Computed values

crystal & space group & case & functional & result & measured \\
\hline
cubic Zr (111) surface & #225 & t$_{film}$ = 12.9 Å & GGA-PBE & work function Φ 4.2 eV & Zr (P63/mmc): work function 4.05 eV (thermionic) \\
CsCl-type HfCo & - & - & GGA-PBEsol & cell volume per atom 15 Å3/atom & volume 15.84 Å³/atom (diffraction) \\